Calculations on ZrWMoS6 in Cm, monoclinic with r2SCAN+D3(BJ) yield a volume of 19.2 Å³ per atom. Calculations on YPt2Al in R-3m, rhombohedral with PBEsol yield a volume of 18.6 Å³ per atom. With PBEsol, we obtain for InGa2YSc2N6 in Amm2, orthorhombic a volume of 13.4 Å³ per atom. Calculations on ZrTiSn in P4/nmm, tetragonal with PET-OMAD-S (machine-learned potential) yield a volume of 20.4 Å³ per atom. With r²SCAN, we obtain for V5W3Sn in Imm2, orthorhombic a volume of 15.1 Å³ per atom. Calculations on BaSr2InGaSn2 in Imm2 with MACE-MPA-0 (machine-learned potential) yield a volume of 34.1 Å³ per atom. Measurements on Cu2ZnSiS4 (Pmn21) find a volume of 18.26 Å³/atom (296 K, diffraction). Calculations on Cu2ZnSiS4 in Pmn21 with PBEsol yield a volume of 17.6 Å³ per atom. Calculations on Cs2RbNa15As6 in P31m, trigonal with PBEsol yield a volume of 29.6 Å³ per atom. Calculations on BaCoTe2O8 in C2/m, monoclinic with PBEsol yield a volume of 16.0 Å³ per atom. Calculations on Y4Au5In in P4/mmm, tetragonal with r²SCAN yield a volume of 22.5 Å³ per atom. With MACE-MPA-0 (machine-learned potential), we obtain for Pd8Si2S in C2/m, monoclinic (remark: doubtful: it relaxed to a cell whose proportions differ from the given one's by over 8%) a volume of 14.9 Å³ per atom. Calculations on ordered ZnSn0.5Ge0.5As0.5Sb1.5 in P1, triclinic with PET-OMat-S (machine-learned potential) yield a volume of 29.5 Å³ per atom.